Ca3CoMnO6 (R-3c): theory against experiment

Lattice constant c
- calculated, r2SCAN: 10.48 Å
- expt.: 10.579 Å (powder, X-ray diffraction)

Volume
- calculated, PBEsol: 11.22 Å³/atom
- calculated, r2SCAN: 11.44 Å³/atom
- calculated, PET-OMat-S+D3(BJ) (machine-learned potential): 11.57 Å³/atom
- expt.: 11.58 Å³/atom (diffraction)

Lattice constant a
- calculated, r2SCAN: 9.107 Å
- expt.: 9.131 Å (powder, X-ray diffraction)
- expt.: 9.131 Å (diffraction)